When trigonal LaRuBiO<sub>6</sub> (lanthanum ruthenium bismuth oxide) (P312) is calculated with PBEsol, the mean atomic volume is 14.5 Å^3/atom. When SrCa2O3 (P-3m1) (at 6 GPa) is calculated with rigid-ion Morse (force field), the mean atomic volume is 13.9 Å^3/atom. We ran r2SCAN+D3(BJ)-ATM+SOC on AgHg2GaTe4 (I-42m) (+2.4% biaxial strain in the (001) plane) and found that its mean atomic volume is 32.8 Å^3/atom. We ran GFN1-xTB (tight binding) on monoclinic SnPb<sub>4</sub>SeTe<sub>4</sub> (C2/m) (-1% uniaxial strain along [001]) and found that its mean atomic volume is 28.1 Å^3/atom. We ran r2SCAN+D3(BJ) on hexagonal PtS<sub>2</sub> (platinum sulfide) (P6<sub>3</sub>mc) and found that its mean atomic volume is 19.1 Å^3/atom. When PtS2 (P-3m1) is measured, the volume is 18.26 Å³/atom (diffraction). When tetragonal intermetallic Nb<sub>3</sub>Ag<sub>2</sub> (I4/mmm) is calculated with optB88-vdW, the mean atomic volume is 18.0 Å^3/atom. We ran HSE12 on monoclinic CsRb<sub>5</sub>Cl<sub>2</sub>Br<sub>4</sub> (C2/m) and found that its mean atomic volume is 41.4 Å^3/atom. We ran PBEsol on cubic Fr<sub>2</sub>KYI<sub>6</sub> (francium potassium yttrium iodide) (Fm-3m) and found that its mean atomic volume is 48.9 Å^3/atom. When rock-salt SnTe (+1% uniaxial strain along [110]) is calculated with LDA, the mean atomic volume is 30.6 Å^3/atom. Measurements on unstrained SnTe (Fm-3m) find a volume of 31.11 Å³/atom (diffraction). When tetragonal Sr<sub>2</sub>SSe (P4/mmm) is calculated with PET-MAD-S 1.6+D3(BJ) (machine-learned potential), the mean atomic volume is 28.7 Å^3/atom. When trigonal ZrVBr<sub>6</sub> (zirconium vanadium bromide) (P-31m) (at 4.5 GPa) is calculated with r2SCAN+D3(BJ), the mean atomic volume is 25.3 Å^3/atom. We ran PBEsol on tetragonal intermetallic Hf<sub>3</sub>Mn<sub>2</sub>Pd (P4/mmm) and found that its mean atomic volume is 16.0 Å^3/atom. We ran MACE-MPA-0+D3(BJ) (machine-learned potential) on orthorhombic KInO<sub>2</sub> (potassium indium oxide) (Pna2<sub>1</sub>) and found that its mean atomic volume is 17.9 Å^3/atom. When LiSnF3 (R3m) is calculated with MS1, the mean atomic volume is 13.7 Å^3/atom. We ran r2SCAN on Zn2HfSnO6 (P21/c) and found that its mean atomic volume is 11.1 Å^3/atom. We ran PBEsol on rhombohedral InAlSb<sub>2</sub> (indium aluminum antimonide) (R3m) and found that its mean atomic volume is 31.8 Å^3/atom.